{"compound": "rhombohedral CoNi2TeO6", "space_group": "R3", "method": "PBEsol", "remark": "doubtful", "near-Fermi-level density of states (DOS, window half-width ≈ 0.2 eV) [states/eV per atom]": 0.599}
{"compound": "orthorhombic NaNbO3 (sodium niobate)", "space_group": "Amm2", "method": "TPSS", "calculated Eg^dir [eV]": 3.222, "measured": "NaNbO3 (Pbcm): smallest direct gap 4.45 eV (295 K, spectroscopic ellipsometry)"}
{"compound": "trigonal NaInB2C2", "space_group": "P-3m1", "system": "P = 1.5 GPa", "method": "PBEsol", "calculated band gap [eV]": 0.00}
{"compound": "rhombohedral TiTaB2", "space_group": "R-3m", "method": "PBEsol", "near-Fermi-level density of states (DOS, window half-width ≈ 0.2 eV) [states/eV per atom]": 0.354, "average electron speed at the Fermi level [10⁵ m/s]": 6.727}
{"compound": "trigonal Nb3VC2", "space_group": "P3m1", "system": "+1.5% [1-100]/[11-20] shear strain", "method": "LDA", "ΔE vs. the undeformed cell [meV atom⁻¹]": 1.286, "σ_shear [GPa]": 2.137}
{"compound": "tausonite (strontium titanate)", "method": "GW (G0W0 from PBE)", "calculated band gap [eV]": 3.37, "measured": "band gap 3.1 eV (powder, diffuse reflectance)"}
{"compound": "body-centered cubic molybdenum", "system": "P = 3 GPa", "method": "PBE", "mean atomic volume [A^3/atom]": 15.6, "measured": "Mo (Im-3m) at ambient pressure: volume 15.59 Å³/atom (diffraction)"}
{"compound": "monoclinic In3Ga2AlN6", "space_group": "Cm", "method": "SevenNet-0 (machine-learned potential)", "mean atomic volume [A^3/atom]": 13.6}